Calculated properties

formula	symmetry	case	experimental value	theory	remark	result
LiAgV2F8	Cmcm	-	-	PBE+U	-	largest on-site spin moment 1.920 μB
CoNiMo2O8	C2/m	-	-	r²SCAN	-	largest on-site spin moment 2.690 μB
MnNi	Amm2	uniaxial strain ∥ [010]: +3%, transverse dimensions constant	-	GGA-PBEsol	-	largest on-site spin moment 2.205 μB; strain energy per atom 6.503 meV/atom
PrHg2	P6/mmm	-	-	r²SCAN	not the ground state	largest on-site spin moment 2.142 μB
MgCo3O4	Cm	-	-	GGA-PBE	-	largest on-site spin moment 2.534 μB
TiVO3	R3c	under 5 GPa	-	revPBE	-	largest on-site spin moment 1.388 μB
cobalt(II) bromide (CoBr2)	-	nanosheet, in-plane εxx = εyy = +1.5%	-	HSE	-	largest on-site spin moment 2.629 μB
Na2Cr2SnO6	C2/m	-	-	PBE+U	-	largest on-site spin moment 2.980 μB
Li2MnF4	Cmmm	ε_biax = +1% in the (001) plane	-	GGA-PBEsol	-	largest on-site spin moment 4.547 μB; strain energy per atom 0.288 meV/atom; mean in-plane stress σ∥ (positive = tensile) 0.917 GPa
Na5CoSO2	P4/mmm	ε_biax = -1% in the (001) plane	-	revTPSS	-	largest on-site spin moment 1.766 μB
LiGeVO4	Cmcm	-	-	r²SCAN	-	largest on-site spin moment 1.840 μB
ilmenite-type manganese metagermanate	-	-1% uniaxial strain parallel to [0001]	unstrained MnGeO3 (R-3): ordered moment = 4.6 μB (for Mn, 4.2 K, time-of-flight neutron powder diffraction)	GGA-PBE	-	largest on-site spin moment 4.762 μB
EuZn3Al7	R-3c	-	-	PBE+U	-	largest on-site spin moment 6.710 μB
manganese ditelluride (MnTe2)	Pa-3	-	ordered moment = 4.28 μB (for Mn, at 4 K)	HSE	-	largest on-site spin moment 1.228 μB
iron oxychloride (FeOCl)	P2/c	+0.5% uniaxial strain parallel to [100]	-	rev-vdW-DF2	-	largest on-site spin moment 3.552 μB; strain energy per atom 0.107 meV/atom; longitudinal stress in uniaxial tension (+) or compression (−) 0.489 GPa
GdLaPd4	F-43m	-	-	r²SCAN	-	largest on-site spin moment 6.836 μB
Li3CoB3O7	P-1	-	-	r²SCAN	-	largest on-site spin moment 2.690 μB
Ag2MnV3O8	P31c	-	-	r²SCAN	-	largest on-site spin moment 4.410 μB
vanadium diselenide (VSe2)	-	nanosheet	-	HSE	-	largest on-site spin moment 1.299 μB
VNbO4	Imm2	-	-	LDA	-	largest on-site spin moment 1.474 μB
cobalt(II) selenide (CoSe)	P63/mmc	-	-	LDA	doubtful	largest on-site spin moment 0.000 μB
NaKNiF4	I4mm	ε_biax = +2.4% in the (001) plane	-	GGA-PBEsol	-	largest on-site spin moment 1.694 μB; strain energy per atom 4.781 meV/atom; mean in-plane stress σ∥ (positive = tensile) 2.588 GPa
CdCr3O7	R-3	-	-	PBE+U	-	largest on-site spin moment 2.240 μB
Zn2Fe2Nb2O9	Cc	-	-	r²SCAN	-	largest on-site spin moment 3.660 μB
Ti5VO10	Amm2	-	-	GGA-PBEsol	doubtful	largest on-site spin moment 1.526 μB
La3FeSnO8	Cmcm	-	-	PBE+U	-	largest on-site spin moment 4.180 μB
Ag2CeYSe4	C2/m	-	-	HSE	-	largest on-site spin moment 0.992 μB
Ca2RhNiIn2	P21/m	-	-	GGA-PBE	-	largest on-site spin moment 0.000 μB
cubic Cs2NaFeF6	-	-	-	GGA-PBEsol	-	largest on-site spin moment 4.115 μB
Sr4TiCr6O16	I-43m	-	-	r²SCAN	-	largest on-site spin moment 2.650 μB
ZrMnP	Pnma	-	-	GGA-PBE	-	largest on-site spin moment 2.030 μB
Ca2FeIn2O6	C2/m	-	-	r²SCAN	-	largest on-site spin moment 3.910 μB